Within r²SCAN+rVV10, C₆H₈N₂S₄ [P2₁/c, monoclinic] is found to have an electron effective mass along a direction 19° from [100] of 1.6 m₀, an electron mass parallel to the b-axis of 1.8 m₀ and an electron effective mass at 19° from the normal to the ab plane of 2.9 m₀.

LiNbSe₃ [Cc, monoclinic] was studied in r²SCAN, where its electron effective mass along a direction 3° from [001] equals 1.3 m₀, its electron mass parallel to the b-axis equals 3.1 m₀ and its conduction-band effective mass 3° off the bc-plane normal equals 5.4 m₀.

Within r²SCAN, ZnTaO₃ [P1̄, triclinic] is found to have an effective mass of electrons at an angle of 6° to the crystallographic b axis of 0.31 m₀, an electron effective mass along a direction 9° from [100] of 0.42 m₀ and an electron effective mass perpendicular to the ab plane of 36 m₀.

Tl₂ZrSeS₂ [P2₁/m, monoclinic] was studied in r²SCAN+rVV10, where its electron mass parallel to the b-axis equals 0.49 m₀, its m_e* (10° from [101̄]) equals 1.4 m₀ and its conduction-band effective mass 24° off the bc-plane normal equals 21 m₀.

Within r²SCAN, TlGaF₄ [C2/c, monoclinic] is found to have a conduction-band effective mass 8° off the bc-plane normal of 0.51 m₀, an electron mass parallel to the b-axis of 0.55 m₀ and an electron effective mass along a direction 8° from [001] of 0.58 m₀.

Within r²SCAN+rVV10, C₈H₁₆N₄S₂ [C2/c, monoclinic] is found to have an electron effective mass along a direction 3° from [001] of 4.9 m₀, an electron mass parallel to the b-axis of 14 m₀ and a conduction-band effective mass 3° off the bc-plane normal of 23 m₀.

Co₃(PO₄)₄ [P2₁/c, monoclinic] was studied in r²SCAN+U, where its electron mass parallel to the b-axis equals 5.0 m₀ and its electron mass parallel to the a-axis equals 50 m₀.

Na₃TmBi₂S₆ [C2/m, monoclinic] was studied in r²SCAN, where its electron mass parallel to the b-axis equals 0.39 m₀, its electron mass parallel to the a-axis equals 0.39 m₀ and its electron effective mass perpendicular to the ab plane equals 22 m₀.

Within r²SCAN+rVV10, WZ InAs is found to have an effective mass of electrons in the (001) plane of 0.022 m₀ and an electron effective mass m_e* along the c direction of 0.026 m₀. Experiment gives InAs (F-43m) an electron mass of 0.026 m_e. Experiment gives InAs (zincblende, F-43m) an electron mass of 0.024 m_e.

CmHI₂ [R3m, rhombohedral] was studied in r²SCAN+rVV10, where its effective mass of electrons in the (001) plane equals 37 m₀.

Within r²SCAN+rVV10, RbNaSr₂Br₆ [R3, rhombohedral] is found to have an effective mass of electrons in the (001) plane of 0.37 m₀ and an electron effective mass m_e* along the c direction of 0.39 m₀.

Li4CoMnO6 [C2] was studied in r²SCAN+U, where its m_e* (2° from [101]) equals 8.5 m₀ and its electron mass parallel to the b-axis equals 27 m₀.

Within r²SCAN, Ca2Ag5F12 [P-1] is found to have an electron effective mass along a direction 4° from [100] of 4.5 m₀ and a m_e* (10° from [111]) of 43 m₀.

K3Pu(PO4)2 [P21/m] was studied in r²SCAN, where its electron mass parallel to the b-axis equals 14 m₀ and its electron effective mass m_e* along the c direction equals 17 m₀.

SrLaCuSe₃ [Pnma, orthorhombic] was studied in r²SCAN+rVV10, where its electron mass parallel to the b-axis equals 0.44 m₀, its electron mass parallel to the a-axis equals 0.55 m₀ and its electron effective mass m_e* along the c direction equals 0.78 m₀.

Within r²SCAN+U, Ac₂MnInO₆ [C2/m, monoclinic] is found to have an electron mass parallel to the b-axis of 1.2 m₀, a conduction-band effective mass 7° off the bc-plane normal of 1.4 m₀ and an electron effective mass along a direction 7° from [001] of 2.8 m₀.